Simulation summary

Calculations on A15 V3Al with rVV10 yield an average volume per atom of 14 Å3/atom.

When Cs2SnCl6 (Fm-3m) at ambient pressure is measured, the volume is 30.78 Å³/atom (diffraction). Calculations on vacancy-ordered double perovskite Cs2SnCl6 (Fm-3m, no. 225) (at 0.5 GPa) with r2SCAN meta-GGA yield an average volume per atom of 31 Å3/atom.

With DFT (PBEsol), we obtain for LuGe2TaO6 (Fm-3m, no. 225) an average volume per atom of 13 Å3/atom.

With PET-MAD-S 1.6+D3(BJ) (machine-learned potential), we obtain for In7P3Sb4 (R3m, no. 160) an average volume per atom of 30 Å3/atom.

As measured, Ag2O (Pn-3m) has a volume of 17.98 Å³/atom (diffraction). Calculations on cubic Ag2O with CHGNet 0.3.0 (machine-learned potential) yield an average volume per atom of 19 Å3/atom.

Calculations on Tl2Ga2SeTe3 (Fmm2, no. 42) with PET-MAD-S 1.6 (machine-learned potential) yield an average volume per atom of 31 Å3/atom.

With PBE+D3(BJ), we obtain for Cd2SbCl (R3m, no. 160) an average volume per atom of 33 Å3/atom.

Calculations on Rh2NiCu (Cm, no. 8) (+0.75% uniaxial strain along [100]) with PET-OMat-S (machine-learned potential) yield an average volume per atom of 13 Å3/atom.

With DFT (PBEsol), we obtain for Fe3Co2Ni7 (P-4m2, no. 115) an average volume per atom of 11 Å3/atom.

With r2SCAN meta-GGA, we obtain for PbSrNb2O6 (P4/mmm, no. 123) (-2.4% biaxial strain in the (001) plane) an average volume per atom of 13 Å3/atom.

With MACE-MPA-0 (machine-learned potential), we obtain for MgZn2-type ThMn2 an average volume per atom of 17 Å3/atom.

Experimentally, CdO (Fm-3m) has a volume of 12.94 Å³/atom (diffraction). With r2SCAN+D3(BJ), we obtain for CdO (Fm-3m, no. 225) an average volume per atom of 13 Å3/atom.

Calculations on CdZn3S3Se (R3m, no. 160) (-1.5% uniaxial strain along [0001]) with Stillinger-Weber (force field) yield an average volume per atom of 22 Å3/atom.

With MACE-MPA-0+D3(BJ) (machine-learned potential), we obtain for Cs2SeBr6 (Fm-3m, no. 225) (+1.2% uniaxial strain along [111]) an average volume per atom of 35 Å3/atom.

With DFT (PBE), we obtain for BaSn5 (P6/mmm, no. 191) an average volume per atom of 33 Å3/atom.

Calculations on LaYO3 (P3m1, no. 156) (+1.5% uniaxial strain along [0001]) with DFT (PBE) yield an average volume per atom of 15 Å3/atom.

Calculations on Sr2TiSnO6 (I4/m, no. 87) with DFT-LDA yield an average volume per atom of 12 Å3/atom.

With DFT (PBE), we obtain for MnFe3 (Pm-3m, no. 221) (remark: doubtful) an average volume per atom of 10 Å3/atom.

With DFT (PBE), we obtain for YZrCo6 (R3m) an average volume per atom of 14 Å3/atom.

With DFT (PBE), we obtain for MnFe2PdNi8 (P4mm, no. 99) an average volume per atom of 12 Å3/atom.

As measured, Fe (Im-3m) has a volume of 11.84 Å³/atom (diffraction). Calculations on epsilon-Fe with DFT (PBEsol) yield an average volume per atom of 10 Å3/atom.

As measured, AuCd (Pm-3m) has a volume of 18.30 Å³/atom (diffraction). With PET-OMat-S (machine-learned potential), we obtain for B2 AuCd an average volume per atom of 20 Å3/atom.

Calculations on K2CoSe2 (Ibam, no. 72) (spins alternating (001) planes) with DFT (PBEsol) yield an average volume per atom of 27 Å3/atom.

Calculations on LiNaCo2O4 (C2/m, no. 12) with DFT (PBEsol) yield an average volume per atom of 9 Å3/atom.

Calculations on WMoO6 (P4cc) with DFT (PBE) yield an average volume per atom of 14 Å3/atom.

In the lab, HfO2 (P21/c) shows a volume of 11.53 Å³/atom (diffraction). Calculations on anatase HfO2 (I41/amd) with DFT (PBEsol) (remark: doubtful) yield an average volume per atom of 14 Å3/atom.

Calculations on SnGe (I-4m2, no. 119) (+1% uniaxial strain along [110]) with DFT (PBEsol) yield an average volume per atom of 23 Å3/atom.

With PET-MAD-S 1.6 (machine-learned potential), we obtain for HfGeZr2S8 (C222) an average volume per atom of 23 Å3/atom.

With DFT (PBEsol), we obtain for InAl2As3 (C222, no. 21) (-0.8% uniaxial strain along [010]) an average volume per atom of 24 Å3/atom.

With PET-OMat-S (machine-learned potential), we obtain for SnP (I4mm, no. 107) an average volume per atom of 23 Å3/atom.

With SevenNet-0+D3(BJ) (machine-learned potential), we obtain for SrZnNF (P4/nmm) an average volume per atom of 14 Å3/atom.

Calculations on Zn2MgWO6 (I4/m, no. 87) with DFT (PBE) yield an average volume per atom of 11 Å3/atom.